DFT results

## Pb<sub>3</sub>AgK<sub>5</sub>I<sub>12</sub> in Pm
HSEsol results
net spin moment: 0.00 μ_B/atom

## BiCuOS in P4/nmm
HSE06 results
calculated smallest valence-to-conduction band separation at the same k-point: 1.62 eV
expt.: band gap = 1.07 eV (powder, infrared diffuse reflectance)

## In<sub>5</sub>NaSe<sub>8</sub> in F-43m
r2SCAN+rVV10 results
calculated E<sub>gap</sub>: 0.14 eV

## Ba<sub>4</sub>N<sub>2</sub>Cl in R-3m
r2SCAN+rVV10 results
heat of formation: -1.22 eV per atom

## Al<sub>4</sub>SiCN<sub>4</sub> in R3m
r²SCAN results
density: 3.26 g/cm3
cohesive energy (E<sub>coh</sub>): 5.92 eV per atom

## TaAlN<sub>2</sub> in P3m1
r²SCAN results
heat of formation: -1.32 eV per atom

## defect chalcopyrite CdAl2Se4 in I-4
r²SCAN results
net spin moment: 0.00 μ_B/atom

## Al<sub>3</sub>GaCaO<sub>7</sub> in C2, carriers: electrons
HSE06 results
m<sub>e</sub>* (HSE06, lightest direction): 0.43 m_0
maximum eigenvalue of the electron effective mass tensor at the HSE06 level: 0.44 m_0
assured electron density-of-states effective mass (HSE06): 0.43 m_0
N<sub>v</sub>*K* (electrons, HSE06): 1
assured electron complexity factor (HSE06): 1
HSE06 minimum direct CB1–CB2 splitting near the CBM: 2.66 eV

## Ag<sub>2</sub>CaGeSe<sub>4</sub> in I-42m
r²SCAN results
bulk modulus K: 44 GPa

## NbZrC<sub>2</sub> in P6<sub>3</sub>/mmc
r²SCAN results
density: 7.16 g/cm3
energy relative to the most stable decomposition products: 65 meV/atom
cohesive energy (E<sub>coh</sub>): 7.62 eV per atom
density of states at the Fermi level: 0.60 per eV per atom

## rutile-type SiO<sub>2</sub>
r²SCAN results
heat of formation: -2.87 eV per atom
expt.: formation enthalpy = -874.4 kJ/mol (stishovite, 298 K)

## AlRu<sub>12</sub>Zr<sub>3</sub>C<sub>4</sub> in P4/mmm, (100) face
RPBE results
DFT-RPBE adsorption energy E<sub>ads</sub> of N: -1.13 eV